{"formula": "AlBAs₂", "case": "two-dimensional structure", "xc": "DFT (r2SCAN)", "valence band maximum below the vacuum level [eV]": 5.30}
{"formula": "SiGe", "sg": "P3m1", "case": "under biaxial strain of -1% in the (101̄0) plane", "xc": "GFN1-xTB (tight binding)", "remark": "without LO-TO splitting", "highest optical phonon frequency at Γ [cm^-1]": 444, "measured": "Si0.5Ge0.5 (diamond-type random alloy, Fd-3m): highest zone-centre phonon = 490 cm⁻¹ (film, 300 K, Raman scattering)"}
{"formula": "HfTiN₂", "sg": "R3m", "xc": "DFT (r2SCAN)", "volume per atom [Å³ per atom]": 13.3}
{"formula": "Co4HfZrSi4", "sg": "C2/m", "case": "-3% uniaxial strain along [100]", "xc": "DFT (PBEsol)", "mean density of states in a window of roughly ±0.2 eV centred on EF [states/eV per atom]": 0.573, "E_strained − E_unstrained [meV/atom]": 11.27, "σ (uniaxial, tension positive) [GPa]": -8.516}